First-principles data

r2SCAN predicts that RbAs [#63] has an average volume per atom of 35 A^3/atom. When RbAs (P212121) is measured, the volume is 34.27 Å³/atom (diffraction). vdW-DF-cx predicts that Ti₃ReNi₂ [#123] has an average volume per atom of 14 A^3/atom. r2SCAN gives antiperovskite Mg₃NBi an average volume per atom of 17 A^3/atom. AM05 gives K2NiF4-type Ca2SiO4 [I4/mmm] an average volume per atom of 11 A^3/atom. When Ca2SiO4 (P21/c) is measured, the volume is 12.33 Å³/atom (diffraction). r²SCAN+rVV10 predicts that SrPbMg₂O₂S₂ [#156] has an average volume per atom of 20 A^3/atom. N12 predicts that In [#63] has an average volume per atom of 26 A^3/atom. When In (I4/mmm) is measured, the volume is 25.49 Å³/atom (diffraction). r²SCAN+D4 predicts that NaCd₂InS₄ [#121] has an average volume per atom of 26 A^3/atom. LDA predicts that Mg₃SSe₂ [#71] (ε_biax = -2% in the (001) plane) has an average volume per atom of 19 A^3/atom. PBEsol gives Mg₃ZnO₄ [#65] an average volume per atom of 9 A^3/atom. r2SCAN gives MgCd₂Sb₂ [#164] an average volume per atom of 27 A^3/atom. HSE06 gives Sr₄CdPbP₂As₂ [#6] an average volume per atom of 31 A^3/atom. r2SCAN gives spinel Si₃N₄ (ε_biax = +1% in the (111) plane) an average volume per atom of 8 A^3/atom. Experiment gives unstrained Si3N4 (P63/m) a volume of 10.42 Å³/atom (diffraction). LDA predicts that InGaAlPTe₃ [#8] has an average volume per atom of 28 A^3/atom. HISS gives MgPb2SnS4 [P2/m] (+1.2% uniaxial strain along [100]) an average volume per atom of 24 A^3/atom. r2SCAN gives Ga₂In₂As₃Sb [#42] an average volume per atom of 27 A^3/atom. r2SCAN gives Cd5SSe3Te [Imm2] an average volume per atom of 29 A^3/atom. r²SCAN+SOC gives CaMg₂Ag₃ [#123] an average volume per atom of 20 A^3/atom. MS-B86bl predicts that Mg3Ca [Fm-3m] has an average volume per atom of 27 A^3/atom. MACE-MPA-0 (machine-learned potential) predicts that MoCd₄ [#229] has an average volume per atom of 27 A^3/atom. GFN1-xTB (tight binding) gives w-BAs an average volume per atom of 13 A^3/atom. In the lab, BAs (F-43m) shows a volume of 13.63 Å³/atom (diffraction). r2SCAN gives W₃VSi₄ [#47] an average volume per atom of 14 A^3/atom. r2SCAN predicts that TaPt [#63] (ε_biax = +3% in the (010) plane) has an average volume per atom of 17 A^3/atom. sX-LDA gives NaGeO₆I [#149] (ε_biax = -3% in the (0001) plane) an average volume per atom of 11 A^3/atom. OFR2 predicts that CsSbO₂ [#15] has an average volume per atom of 23 A^3/atom.